DFT results

optB88-vdW gives BaO$_3$Ta in Pm$\bar{3}$m a mean density of states in a window of roughly ±0.2 eV centred on E$_F$ of 0.246 states/eV per atom.
PBE predicts that Sc2Mn2N3Cl3 in P-6m2 has a mean density of states in a window of roughly ±0.2 eV centred on E$_F$ of 0.162 states/eV per atom, a spin polarization near the Fermi level of 65.04 % and a highest spin moment of any atom of 3.454 μ_B.
PBE gives CuNiCl4 in Cmmm (on the lattice of CuFeCl4) a net magnetization of 0.17 μ_B/atom.
PBEsol predicts that ordered Si$_{0.625}$Ge$_{0.375}$ in P$\bar{4}$3m (under uniaxial strain of -1.5% in the [110] direction) has a mean atomic volume of 20.9 Å^3/atom.
HSE06 predicts that a sheet of ordered GeS$_{1.5}$Se$_{0.5}$ (keeping the Sn$_2$S$_3$Se lattice) has a calculated lowest direct band-gap energy E$_{dir}$ of 1.483 eV.
revTPSS gives GeLi$_2$O$_6$Te in R3 (keeping the Li$_2$ZrTeO$_6$ lattice) an electron band mass of 0.51 m_e.
HSE06@PBE predicts that Y2GeSiO7 in Pm (+1% biaxial strain in the (001) plane) has a calculated lowest direct band-gap energy E$_{dir}$ of 5.945 eV.
PET-OMat-S (machine-learned potential) predicts that In8N7As in R3 has a mean atomic volume of 16.2 Å^3/atom.
r2SCAN+SOC predicts that AuGa$_3$ in Pm$\bar{3}$n (at 5 GPa) has a mean atomic volume of 16.6 Å^3/atom.
PBE gives gallium monophosphide (GaP) in P4/mmm a mean atomic volume of 16.6 Å^3/atom. Experimentally, GaP (F-43m) has a volume of 20.24 Å³/atom (diffraction).
B3LYP predicts that silicon(IV) sulfide (SiS$_2$) in P4$_2$/nmc has a calculated E$_g$ of 3.02 eV.
LDA predicts that AlC$_2$GaMn$_6$ in Fm$\bar{3}$m (ferromagnetic) (remark: doubtful: it includes the strain energy of another functional's geometry) has a ΔE$_f$ of -0.17 eV/atom.
SevenNet-0 (machine-learned potential) predicts that MnNa$_2$O$_8$V$_3$ in R3 (remark: not the ground state) has a lowest optical phonon frequency at Γ (imaginary shown as negative) of 87.65 cm⁻¹.
rev-vdW-DF2 predicts that AlB$_2$P$_3$ in Cmcm (at 2 GPa) has an a of 3.368 Å, a unit cell dimension b of 18.27 Å, a c of 6.538 Å, a ρ of 2.336 g/cm3, a nearest-neighbor distance averaged over all atoms of 1.911 Å and a shortest bond length from B to its first coordination sphere of 1.841 Å.
PBE gives Co$_4$HfP$_2$ in P4$_2$/mnm an a of 6.884 Å and a c of 3.509 Å.
LDA gives MnIn2TiO6 in P-6m2 (-2% uniaxial strain along [11-20]) a c of 11.98 Å, a ρ of 6.301 g/cm3, a nearest-neighbor distance averaged over all atoms of 1.965 Å, a shortest bond length from O to its first coordination sphere of 1.890 Å, a maximum first-shell O–neighbour separation r$_{max}$ of 2.224 Å and an average transverse strain of 0.721 %.
mBJ predicts that Na2NbNO6 in R32 has a calculated E$_g$ of 4.18 eV.
r²SCAN gives Cd$_2$HgS$_2$Se in P3m1 (+1.6% (0001) biaxial strain, out-of-plane dimension fixed) a lowest optical phonon frequency at Γ (imaginary shown as negative) of 24.99 cm⁻¹.
PBE gives AlGa$_2$InSb$_4$ in Pm ((001) plane strained biaxially by -0.8%) a strain-induced change in total energy of 1.233 meV/atom.
r²SCAN gives Cs$_2$F$_7$MnRb in P4/mbm a highest spin moment of any atom of 2.820 μ_B.
LDA gives AgCuSn in P3m1 (keeping the AgCuAl lattice) (remark: doubtful) a Fermi-surface average of v$_F$ of 10.67 10⁵ m/s.
PBE gives diamond-cubic Ge in Fd-3m (remark: without LO-TO splitting) a highest Γ-point phonon frequency of 277 cm⁻¹. Measurements on it find a highest zone-centre phonon of 300 cm⁻¹ (at room temperature, by Raman spectroscopy, on intrinsic Ge).
MACE-MPA-0+D3(BJ) (machine-learned potential) predicts that LaScTe$_3$ in P3m1 (remark: doubtful: it relaxed to a cell whose proportions differ from the given one's by over 8%) has a mean atomic volume of 37.3 Å^3/atom.
r²SCAN gives molybdenum mononitride (MoN) in P6$_3$/mmc a mean atomic volume of 10.0 Å^3/atom. In the lab, MoN (P63mc) shows a volume of 10.01 Å³/atom (diffraction).
LDA gives Cs$_5$LiSe$_3$ in P$\bar{6}$2m (at 2 GPa) a calculated lowest direct band-gap energy E$_{dir}$ of 1.198 eV.
MACE-MPA-0 (machine-learned potential) gives Ni$_7$PdSi$_8$ in Pm ((010) plane strained biaxially by -1%) a mean atomic volume of 12.4 Å^3/atom.
PET-OMAD-S (machine-learned potential) predicts that BiSbSe$_3$ in Cc ((100) plane strained biaxially by +2%) (remark: doubtful: it relaxed to a cell whose proportions differ from the given one's by over 8%) has a mean atomic volume of 27.1 Å^3/atom.
PET-MAD-S 1.6 (machine-learned potential) predicts that Cd3PAs in Cmme has a ΔE$_f$ of 0.03 eV/atom.
GW (G0W0@PBE) predicts that wurtzite zinc monoxide (under uniaxial strain of +2% in the [0001] direction) has a calculated E$_g$ of 1.78 eV. When unstrained ZnO (adamantine, P63mc) is measured, the band gap is 3.3 eV (300 K).
HSE06@PBE gives Al$_2$HfMgO$_6$ in P4/mmm (at 6 GPa) a calculated lowest direct band-gap energy E$_{dir}$ of 4.714 eV.
PBEsol gives Cr$_2$MoSi$_6$ in C222 ((010) plane strained biaxially by +1%) a maximum first-shell Cr–neighbour separation r$_{max}$ of 2.611 Å and an out-of-plane strain normal to (010) of -0.436 %.
AM05 gives O$_4$TaTi in P$\bar{4}$2$_1$m ((001) plane strained biaxially by -2.25%) a mean atomic volume of 10.9 Å^3/atom.